DFT results

GdPaPt2 (Amm2)
functional: r²SCAN
E_form: -1.1 eV atom⁻¹

tetragonal Be(HF₂)₂ (I4̄2d, No. 122)
functional: GGA-PBE
net magnetization: 0.0 μB per atom

β-BiFeO₃ (Pnma, No. 62)
functional: r²SCAN+U
largest local moment: 3.95 μ_B
spontaneous magnetization: 0.00 T
min(E_non-FM) − EFM: -197 meV per magnetic atom
experiment: BiFeO3 (R3c): saturation magnetisation 0.0013 T (298 K, approximate, epitaxial film of an antiferromagnet); BiFeO3 (rhombohedrally distorted perovskite, R3c): ordered moment 4.11 μB (single crystal, for Fe)

CaNi3 (R-3m)
functional: r²SCAN
volumetric mass density: 6.33 g/cm3
energy above the convex hull of competing phases: -6 meV per atom
atomization energy per atom: 4.13 eV atom⁻¹
total density of states (TDOS) at EF: 0.69 per eV per atom

triclinic Tm₄Nb₂O₁₁ (P1̄, No. 2)
functional: GGA-PBE
cell volume per atom: 13 Å³/atom

Cs2S2 (Immm)
functional: G0W0 from r²SCAN, before the exciton
computed fundamental gap from G0W0 without electron–hole interaction: 3.92 eV

LiBeAs (P4/nmm)
functional: HSE
computed direct gap Eg^dir: 1.91 eV
volumetric mass density: 3.52 g/cm3
energy above the convex hull of competing phases: -125 meV per atom
experiment: density 3.41 g/cm³ (ZrSiS type, single crystal)

Ca2LaCu6 (P6/mmm)
functional: r²SCAN
Young's modulus of elasticity: 54.3 GPa

TaBO4 (I-4)
functional: r²SCAN
net magnetization: 0.0 μB per atom

tetragonal UMgCoIr₅ (P4/mmm, No. 123)
functional: GGA-PBE
E_form: -0.4 eV atom⁻¹

tetragonal NdVO₄
functional: HSE
remark: 4f levels left out
computed direct gap Eg^dir: 4.52 eV
experiment: optical gap 3.72 eV (at room temperature, by reflectance and optical absorption, on a single crystal)

spinel MgRh₂O₄
functional: HSE
computed E_gap: 3.1 eV

orthorhombic MnNb₃O₆ (Immm, No. 71)
functional: r²SCAN
volumetric mass density: 6.05 g/cm3
atomization energy per atom: 6.48 eV atom⁻¹
total density of states (TDOS) at EF: 0.21 per eV per atom

monoclinic V₇O₈ (C2/m, No. 12)
functional: r²SCAN+U
E_form: -2.3 eV atom⁻¹

Sr2CuO2F2 (I4/mmm), double counting: following, kelvin: 600
functional: PBEsol+DMFT at 600 K, paramagnetic
computed paramagnetic-phase band gap from dynamical mean-field theory: 0.0 eV
DMFT mass enhancement: 1.8
electronic specific heat coefficient γ per formula unit from dynamical mean-field theory: 3.4 mJ/(mol K²)
largest long-lived local moment along one axis in paramagnetic DMFT: 0.2 μ_B
largest DMFT instantaneous on-site magnetic moment (z component): 0.77 μ_B

ZrV4N5 (R-3m)
functional: GGA-PBE
E_form: -1.1 eV atom⁻¹

monoclinic KGdSiTe₄ (P2₁, No. 4)
functional: r²SCAN+rVV10
E_form: -1.0 eV atom⁻¹

orthorhombic K₂Pt₃Se₄ (Fmmm, No. 69)
functional: HSE
computed E_gap: 1.7 eV

orthorhombic Sr₂FeCrO₅ (Ima2, No. 46)
functional: r²SCAN+U
volumetric mass density: 5.02 g/cm3

trigonal Na₂AgBr₃ (P3̄m1, No. 164)
functional: DD-RSH-CAM with spin-orbit coupling
computed energy by which the lowest direct gap exceeds the band gap with the DD-RSH-CAM functional: 0.00 eV

monoclinic Li₃In₂I₅ (C2/m, No. 12)
functional: r²SCAN+rVV10
E_form: -1.0 eV atom⁻¹

scheelite-type AgReO₄
functional: HSE
E_form: -1.2 eV atom⁻¹
experiment: formation enthalpy -735.8 kJ/mol (evaluated thermochemical data)

tetragonal KVCl₂F₂ (P4/mbm, No. 127)
functional: r²SCAN+U
volumetric mass density: 2.71 g/cm3
energy above the convex hull of competing phases: 4 meV per atom

hexagonal SmVO₄ (P6₂22, No. 180), temperature: 1200
functional: PET-OMat corrected by r²SCAN, by heating in classical dynamics
transition temperature Ttr for the first symmetry change of the mean structure (MD, DFT-corrected interatomic potential): 788 K

rhombohedral BeMoN₂ (R3m, No. 160)
functional: the RPA on the volume (on PBEsol's orbitals)
volume in the random-phase approximation: 8.82 Å³/atom

rhombohedral Ba₃W₂O₆N₂ (R3̄m, No. 166)
functional: r²SCAN
net magnetization: 0.0 μB per atom

tetragonal RuPdPt₇Pb (I4/mmm, No. 139)
functional: PBEsol, at 300 K with vibrations
vibrationally corrected PBEsol equilibrium volume at room temperature: 15.64 Å³/atom

tetragonal Ta₄SiO₁₂ (I4̄, No. 82), temperature: 1200
functional: PET-MAD corrected by r²SCAN
mean CLTE, 300 K to 1200 K (MD, DFT-corrected potential): 4.1 ×10⁻⁶ K⁻¹
thermal expansion anisotropy (max − min over the cell axes) from 300 K to 1200 K in MD with a DFT-corrected potential: 2.7 ×10⁻⁶ K⁻¹
absolute value of the average linear CTE (300–1200 K): 4.1 ×10⁻⁶ K⁻¹

orthorhombic MnTaBr₆ (Pnnm, No. 58)
functional: r²SCAN+U+rVV10
remark: the magnetic order is undecided
largest local moment: 4.45 μ_B
spontaneous magnetization: 0.20 T
min(E_non-FM) − EFM: 0.3 meV per magnetic atom

cubic TeBr₄ (I4̄3m, No. 217)
functional: r²SCAN+D4
cell volume per atom: 35 Å³/atom

orthorhombic Sr₃Fe₂O₄F₄ (Imm2, No. 44)
functional: r²SCAN+U
net magnetization: 0.0 μB per atom

monoclinic DyMg₄ (P2₁/m, No. 11), treated as non-magnetic
functional: GGA-PBE
volumetric mass density: 3.54 g/cm3
total density of states (TDOS) at EF: 0.49 per eV per atom